Simulation summary

GGA-PBEsol predicts that SnCoLaN (P4/nmm, #129) has a density of electronic states g(E) within roughly 0.2 eV on either side of the Fermi level of 0.775 states/eV per atom, a DOS spin polarization near EF of -33.39 % and a maximum local spin moment of 0.294 μB.
rev-vdW-DF2 gives Pd3TeSSe4 (P3m1) (+1% biaxial strain in the (0001) plane) a V/N of 20.3 A^3/atom.
r²SCAN+D3(BJ) predicts that ordered Ta2Se0.25S0.75 (I4mm, #107) (at 6 GPa) has a volume change of -5.120 %.
Measurements on NaHO (Cmcm) find a cohesive energy of 999.75 kJ/mol (298 K). AFQMC predicts that monoclinic NaHO (P2_1/m, #11) has an atomization energy per atom of 3.549 eV per atom.
EV93 predicts that YbLa2O4I (P4/mmm) (+3% biaxial strain in the (001) plane, other dimensions held) (remark: 4f levels left out) has a computed energy band gap of 3.41 eV.
Measurements on PdS2 (Pbca) find a band gap of 0.7 eV. M06-SX gives 1T-PdS2 a computed energy band gap of 0.00 eV.
PET-OMat-S+D3(BJ) (machine-learned potential) predicts that In4HgAs4Se (R3m, #160) has an elastic stiffness c44 of 19.60 GPa, a Poisson's ratio from the Hill-averaged bulk and shear moduli of 0.312, a longitudinal acoustic velocity (polycrystalline average) of 3.704 km s⁻¹, a transverse elastic wave velocity in the polycrystal of 1.936 km s⁻¹ and a Debye temperature from elastic constants of 210.4 K.
r²SCAN gives Ru4NiRh3Co6 (Pm) (remark: doubtful) a V/N of 12.5 A^3/atom.
HSE gives Li7Co (Fm-3m, #225) (remark: not the ground state; doubtful) a compression modulus of 18 GPa.
OFR2 predicts that Al6Cu (I4/mmm, #139) (-0.75% (001) biaxial strain) has a density of electronic states g(E) within roughly 0.2 eV on either side of the Fermi level of 0.356 states/eV per atom.
GGA-PBEsol predicts that CdPb4S2Se3 (R-3m, #166) has a hole effective mass (harmonic mean over directions) of 0.163 m_e, a polycrystalline shear modulus in the Voigt-Reuss-Hill approximation of 25.68 GPa, a modulus of elasticity (Hill average) of 67.37 GPa, an elastic stiffness c11 of 91.09 GPa and an elastic stiffness c12 of 42.29 GPa.
PET-OMat-S (machine-learned potential) predicts that Nb3Si2 (P4/mbm, #127) (-2% (110) biaxial strain) has a V/N of 15.7 A^3/atom.
When CdS (F-43m) is measured, the volume is 24.81 Å³/atom (diffraction). GGA-PBEsol predicts that CdS (P6_3mc, #186) has a V/N of 24.8 A^3/atom.
HSE gives CoRu2Mo (Pmm2, #25) a computed energy band gap of 0.00 eV.
GGA-PBEsol predicts that Nb3ScC2P2 (P3m1, #156) has a density of electronic states g(E) within roughly 0.2 eV on either side of the Fermi level of 0.232 states/eV per atom.
GGA-PBEsol gives Al4InP2As3 (Imm2, #44) an E_form of -0.43 eV per atom.